Formula & Space group & Case & Theory & Remark & Result & experimental value \\
\hline
tetragonal ZnBe4Te5 & No. 119 & temperature: 300 & hybrid DFT (HSE06) & - & lattice contribution to the thermal conductivity at 300 K, maximum over all directions (Boltzmann transport, HSE06) 31.28 W m-1 K-1; mean phonon thermal conductivity κph at 300 K for isotopically pure material (Boltzmann transport, HSE06) 31.65 W m-1 K-1; proportion of heat-carrying phonon scattering due to 4-phonon interactions at 300 K (Peierls-Boltzmann equation, HSE06 hybrid functional) 9.0 %; phonon mean free path at 50% cumulative lattice thermal conductivity at 300 K (BTE, HSE06) 108.2 nm; κph(300 K) along a from HSE06 Boltzmann transport calculations 31.28 W m-1 K-1; HSE06-BTE κl ∥ b at 300 K 31.28 W m-1 K-1 & - \\
triclinic Zr4TeO11 & No. 2 & temperature: 300 & hybrid DFT (HSE06) & - & lattice contribution to the thermal conductivity at 300 K, maximum over all directions (Boltzmann transport, HSE06) 5.45 W m-1 K-1; mean phonon thermal conductivity κph at 300 K for isotopically pure material (Boltzmann transport, HSE06) 3.68 W m-1 K-1; proportion of heat-carrying phonon scattering due to 4-phonon interactions at 300 K (Peierls-Boltzmann equation, HSE06 hybrid functional) 11.9 %; phonon mean free path at 50% cumulative lattice thermal conductivity at 300 K (BTE, HSE06) 7.8 nm; κph(300 K) along a from HSE06 Boltzmann transport calculations 2.66 W m-1 K-1; HSE06-BTE κl ∥ b at 300 K 5.39 W m-1 K-1 & - \\
orthorhombic SnGeO4 & No. 65 & temperature: 300 & hybrid DFT (HSE06) & - & lattice contribution to the thermal conductivity at 300 K, maximum over all directions (Boltzmann transport, HSE06) 40.57 W m-1 K-1; mean phonon thermal conductivity κph at 300 K for isotopically pure material (Boltzmann transport, HSE06) 35.24 W m-1 K-1; proportion of heat-carrying phonon scattering due to 4-phonon interactions at 300 K (Peierls-Boltzmann equation, HSE06 hybrid functional) 3.5 %; phonon mean free path at 50% cumulative lattice thermal conductivity at 300 K (BTE, HSE06) 68.6 nm; κph(300 K) along a from HSE06 Boltzmann transport calculations 26.11 W m-1 K-1; HSE06-BTE κl ∥ b at 300 K 35.00 W m-1 K-1 & - \\
FeAlF6 & R-3 & temperature: 300 & hybrid DFT (HSE06) & without scattering by spins & lattice contribution to the thermal conductivity at 300 K, maximum over all directions (Boltzmann transport, HSE06) 7.63 W m-1 K-1; mean phonon thermal conductivity κph at 300 K for isotopically pure material (Boltzmann transport, HSE06) 6.74 W m-1 K-1; κph(300 K) along a from HSE06 Boltzmann transport calculations 6.30 W m-1 K-1; HSE06-BTE κl ∥ b at 300 K 6.30 W m-1 K-1; lattice thermal cond. κ_latt ∥ c (T = 300 K, HSE06, Boltzmann eq.) 7.63 W m-1 K-1 & - \\
monoclinic Cu3GeTa2NbO11 & No. 15 & - & hybrid DFT (HSE06) & - & lattice contribution to the thermal conductivity at 300 K, maximum over all directions (Boltzmann transport, HSE06) 2.92 W m-1 K-1 & - \\
trigonal AuSi3C4As & No. 156 & temperature: 300 & hybrid DFT (HSE06) & - & lattice contribution to the thermal conductivity at 300 K, maximum over all directions (Boltzmann transport, HSE06) 165.83 W m-1 K-1; mean phonon thermal conductivity κph at 300 K for isotopically pure material (Boltzmann transport, HSE06) 134.88 W m-1 K-1; proportion of heat-carrying phonon scattering due to 4-phonon interactions at 300 K (Peierls-Boltzmann equation, HSE06 hybrid functional) 7.4 %; phonon mean free path at 50% cumulative lattice thermal conductivity at 300 K (BTE, HSE06) 186.6 nm; κph(300 K) along a from HSE06 Boltzmann transport calculations 165.83 W m-1 K-1; HSE06-BTE κl ∥ b at 300 K 165.83 W m-1 K-1 & - \\
orthorhombic Zn4H2SCl4 & No. 36 & temperature: 300 & hybrid DFT (HSE06) & - & lattice contribution to the thermal conductivity at 300 K, maximum over all directions (Boltzmann transport, HSE06) 0.76 W m-1 K-1; mean phonon thermal conductivity κph at 300 K for isotopically pure material (Boltzmann transport, HSE06) 0.73 W m-1 K-1; proportion of heat-carrying phonon scattering due to 4-phonon interactions at 300 K (Peierls-Boltzmann equation, HSE06 hybrid functional) 43.3 %; phonon mean free path at 50% cumulative lattice thermal conductivity at 300 K (BTE, HSE06) 9.0 nm; κph(300 K) along a from HSE06 Boltzmann transport calculations 0.74 W m-1 K-1; HSE06-BTE κl ∥ b at 300 K 0.67 W m-1 K-1 & - \\
Al2Ti2GeO9 & C2/c & temperature: 300 & hybrid DFT (HSE06) & - & lattice contribution to the thermal conductivity at 300 K, maximum over all directions (Boltzmann transport, HSE06) 6.30 W m-1 K-1; mean phonon thermal conductivity κph at 300 K for isotopically pure material (Boltzmann transport, HSE06) 5.52 W m-1 K-1; proportion of heat-carrying phonon scattering due to 4-phonon interactions at 300 K (Peierls-Boltzmann equation, HSE06 hybrid functional) 7.7 %; phonon mean free path at 50% cumulative lattice thermal conductivity at 300 K (BTE, HSE06) 21.6 nm; κph(300 K) along a from HSE06 Boltzmann transport calculations 5.05 W m-1 K-1; HSE06-BTE κl ∥ b at 300 K 5.42 W m-1 K-1 & - \\
α-Bi2Ti4O11 & - & - & hybrid DFT (HSE06) & - & lattice contribution to the thermal conductivity at 300 K, maximum over all directions (Boltzmann transport, HSE06) 3.24 W m-1 K-1 & - \\
15R-ZnS & - & temperature: 300 & hybrid DFT (HSE06) & - & lattice contribution to the thermal conductivity at 300 K, maximum over all directions (Boltzmann transport, HSE06) 30.06 W m-1 K-1; mean phonon thermal conductivity κph at 300 K for isotopically pure material (Boltzmann transport, HSE06) 32.65 W m-1 K-1; proportion of heat-carrying phonon scattering due to 4-phonon interactions at 300 K (Peierls-Boltzmann equation, HSE06 hybrid functional) 18.1 %; phonon mean free path at 50% cumulative lattice thermal conductivity at 300 K (BTE, HSE06) 333.1 nm; κph(300 K) along a from HSE06 Boltzmann transport calculations 30.06 W m-1 K-1; HSE06-BTE κl ∥ b at 300 K 30.06 W m-1 K-1 & ZnS (wurtzite, P63mc): thermal conductivity 27 W/(m K) (in the basal plane) \\
cubic Ba2InTaO6 & No. 225 & temperature: 300 & hybrid DFT (HSE06) & - & lattice contribution to the thermal conductivity at 300 K, maximum over all directions (Boltzmann transport, HSE06) 5.80 W m-1 K-1; mean phonon thermal conductivity κph at 300 K for isotopically pure material (Boltzmann transport, HSE06) 5.81 W m-1 K-1; proportion of heat-carrying phonon scattering due to 4-phonon interactions at 300 K (Peierls-Boltzmann equation, HSE06 hybrid functional) 18.9 %; phonon mean free path at 50% cumulative lattice thermal conductivity at 300 K (BTE, HSE06) 8.5 nm; κph(300 K) along a from HSE06 Boltzmann transport calculations 5.80 W m-1 K-1; HSE06-BTE κl ∥ b at 300 K 5.80 W m-1 K-1 & - \\
rhombohedral UTe7O24 & No. 148 & temperature: 300 & hybrid DFT (HSE06) & - & lattice contribution to the thermal conductivity at 300 K, maximum over all directions (Boltzmann transport, HSE06) 35.79 W m-1 K-1; mean phonon thermal conductivity κph at 300 K for isotopically pure material (Boltzmann transport, HSE06) 28.61 W m-1 K-1; proportion of heat-carrying phonon scattering due to 4-phonon interactions at 300 K (Peierls-Boltzmann equation, HSE06 hybrid functional) 2.0 %; phonon mean free path at 50% cumulative lattice thermal conductivity at 300 K (BTE, HSE06) 67.7 nm; κph(300 K) along a from HSE06 Boltzmann transport calculations 24.34 W m-1 K-1; HSE06-BTE κl ∥ b at 300 K 24.34 W m-1 K-1 & - \\
monoclinic GeSi2N4 & No. 11 & temperature: 300 & hybrid DFT (HSE06) & - & lattice contribution to the thermal conductivity at 300 K, maximum over all directions (Boltzmann transport, HSE06) 170.54 W m-1 K-1; mean phonon thermal conductivity κph at 300 K for isotopically pure material (Boltzmann transport, HSE06) 115.27 W m-1 K-1; proportion of heat-carrying phonon scattering due to 4-phonon interactions at 300 K (Peierls-Boltzmann equation, HSE06 hybrid functional) 2.0 %; phonon mean free path at 50% cumulative lattice thermal conductivity at 300 K (BTE, HSE06) 240.1 nm; κph(300 K) along a from HSE06 Boltzmann transport calculations 67.31 W m-1 K-1; HSE06-BTE κl ∥ b at 300 K 170.54 W m-1 K-1 & - \\
trigonal LuYO2S & No. 156 & temperature: 300 & hybrid DFT (HSE06) & - & lattice contribution to the thermal conductivity at 300 K, maximum over all directions (Boltzmann transport, HSE06) 14.21 W m-1 K-1; mean phonon thermal conductivity κph at 300 K for isotopically pure material (Boltzmann transport, HSE06) 12.31 W m-1 K-1; proportion of heat-carrying phonon scattering due to 4-phonon interactions at 300 K (Peierls-Boltzmann equation, HSE06 hybrid functional) 4.1 %; phonon mean free path at 50% cumulative lattice thermal conductivity at 300 K (BTE, HSE06) 55.8 nm; κph(300 K) along a from HSE06 Boltzmann transport calculations 14.21 W m-1 K-1; HSE06-BTE κl ∥ b at 300 K 14.21 W m-1 K-1 & - \\
Re2SiO6 & P-31m & temperature: 300 & hybrid DFT (HSE06) & - & lattice contribution to the thermal conductivity at 300 K, maximum over all directions (Boltzmann transport, HSE06) 67.97 W m-1 K-1; mean phonon thermal conductivity κph at 300 K for isotopically pure material (Boltzmann transport, HSE06) 65.65 W m-1 K-1; proportion of heat-carrying phonon scattering due to 4-phonon interactions at 300 K (Peierls-Boltzmann equation, HSE06 hybrid functional) 0.8 %; phonon mean free path at 50% cumulative lattice thermal conductivity at 300 K (BTE, HSE06) 218.9 nm; κph(300 K) along a from HSE06 Boltzmann transport calculations 67.97 W m-1 K-1; HSE06-BTE κl ∥ b at 300 K 67.97 W m-1 K-1 & - \\
triclinic NbSbO5 & No. 2 & temperature: 300 & hybrid DFT (HSE06) & - & lattice contribution to the thermal conductivity at 300 K, maximum over all directions (Boltzmann transport, HSE06) 18.32 W m-1 K-1; mean phonon thermal conductivity κph at 300 K for isotopically pure material (Boltzmann transport, HSE06) 14.45 W m-1 K-1; proportion of heat-carrying phonon scattering due to 4-phonon interactions at 300 K (Peierls-Boltzmann equation, HSE06 hybrid functional) 3.0 %; phonon mean free path at 50% cumulative lattice thermal conductivity at 300 K (BTE, HSE06) 67.2 nm; κph(300 K) along a from HSE06 Boltzmann transport calculations 14.50 W m-1 K-1; HSE06-BTE κl ∥ b at 300 K 16.94 W m-1 K-1 & - \\
monoclinic CuGeSiP3 & No. 8 & - & hybrid DFT (HSE06) & - & lattice contribution to the thermal conductivity at 300 K, maximum over all directions (Boltzmann transport, HSE06) 33.13 W m-1 K-1 & - \\
trigonal CaMg2Bi2 & No. 164 & temperature: 300 & hybrid DFT (HSE06) & - & lattice contribution to the thermal conductivity at 300 K, maximum over all directions (Boltzmann transport, HSE06) 4.62 W m-1 K-1; mean phonon thermal conductivity κph at 300 K for isotopically pure material (Boltzmann transport, HSE06) 4.48 W m-1 K-1; 4-phonon to total scattering rate ratio τ_4ph⁻¹/τ_tot⁻¹ for heat-carrying modes at 300 K (HSE06) 12 %; phonon mean free path at 50% cumulative lattice thermal conductivity at 300 K (BTE, HSE06) 56.2 nm; κph(300 K) along a from HSE06 Boltzmann transport calculations 4.37 W m-1 K-1; HSE06-BTE κl ∥ b at 300 K 4.37 W m-1 K-1 & thermal conductivity 2.9 W/(m K) (polycrystal, 302 K, less the electrons' part) \\
hexagonal ScTa3O6 & No. 182 & temperature: 300 & hybrid DFT (HSE06) & - & lattice contribution to the thermal conductivity at 300 K, maximum over all directions (Boltzmann transport, HSE06) 47.28 W m-1 K-1; mean phonon thermal conductivity κph at 300 K for isotopically pure material (Boltzmann transport, HSE06) 34.54 W m-1 K-1; proportion of heat-carrying phonon scattering due to 4-phonon interactions at 300 K (Peierls-Boltzmann equation, HSE06 hybrid functional) 2.8 %; phonon mean free path at 50% cumulative lattice thermal conductivity at 300 K (BTE, HSE06) 92.6 nm; κph(300 K) along a from HSE06 Boltzmann transport calculations 47.28 W m-1 K-1; HSE06-BTE κl ∥ b at 300 K 47.28 W m-1 K-1 & - \\
tetragonal SrCuSF & No. 129 & - & hybrid DFT (HSE06) & - & lattice contribution to the thermal conductivity at 300 K, maximum over all directions (Boltzmann transport, HSE06) 2.47 W m-1 K-1 & - \\
monoclinic Hg2Sb2O7 & No. 15 & temperature: 300 & hybrid DFT (HSE06) & - & lattice contribution to the thermal conductivity at 300 K, maximum over all directions (Boltzmann transport, HSE06) 3.34 W m-1 K-1; mean phonon thermal conductivity κph at 300 K for isotopically pure material (Boltzmann transport, HSE06) 2.77 W m-1 K-1; proportion of heat-carrying phonon scattering due to 4-phonon interactions at 300 K (Peierls-Boltzmann equation, HSE06 hybrid functional) 16.5 %; phonon mean free path at 50% cumulative lattice thermal conductivity at 300 K (BTE, HSE06) 16.5 nm; κph(300 K) along a from HSE06 Boltzmann transport calculations 3.29 W m-1 K-1; HSE06-BTE κl ∥ b at 300 K 2.49 W m-1 K-1 & - \\
Be2SeS & P-4m2 & temperature: 300 & hybrid DFT (HSE06) & - & lattice contribution to the thermal conductivity at 300 K, maximum over all directions (Boltzmann transport, HSE06) 92.47 W m-1 K-1; mean phonon thermal conductivity κph at 300 K for isotopically pure material (Boltzmann transport, HSE06) 112.25 W m-1 K-1; proportion of heat-carrying phonon scattering due to 4-phonon interactions at 300 K (Peierls-Boltzmann equation, HSE06 hybrid functional) 4.5 %; phonon mean free path at 50% cumulative lattice thermal conductivity at 300 K (BTE, HSE06) 222.6 nm; κph(300 K) along a from HSE06 Boltzmann transport calculations 92.47 W m-1 K-1; HSE06-BTE κl ∥ b at 300 K 92.47 W m-1 K-1 & - \\
monoclinic Gd2CoIrB4 & No. 11 & temperature: 300 & hybrid DFT (HSE06) & without scattering by spins, k-mesh untested & lattice contribution to the thermal conductivity at 300 K, maximum over all directions (Boltzmann transport, HSE06) 20.10 W m-1 K-1; mean phonon thermal conductivity κph at 300 K for isotopically pure material (Boltzmann transport, HSE06) 19.22 W m-1 K-1; κph(300 K) along a from HSE06 Boltzmann transport calculations 15.68 W m-1 K-1; HSE06-BTE κl ∥ b at 300 K 20.10 W m-1 K-1; lattice thermal cond. κ_latt ∥ c (T = 300 K, HSE06, Boltzmann eq.) 18.39 W m-1 K-1 & - \\
CaSnO3 & R-3 & temperature: 300 & hybrid DFT (HSE06) & - & lattice contribution to the thermal conductivity at 300 K, maximum over all directions (Boltzmann transport, HSE06) 12.78 W m-1 K-1; mean phonon thermal conductivity κph at 300 K for isotopically pure material (Boltzmann transport, HSE06) 11.60 W m-1 K-1; proportion of heat-carrying phonon scattering due to 4-phonon interactions at 300 K (Peierls-Boltzmann equation, HSE06 hybrid functional) 3.7 %; phonon mean free path at 50% cumulative lattice thermal conductivity at 300 K (BTE, HSE06) 63.6 nm; κph(300 K) along a from HSE06 Boltzmann transport calculations 12.78 W m-1 K-1; HSE06-BTE κl ∥ b at 300 K 12.78 W m-1 K-1 & CaSnO3 (Pnma): thermal conductivity 0.0302 W/(cm K) (317.9 K, specimen density 5.08 g/cm3, 0.57% water absorption, second run) \\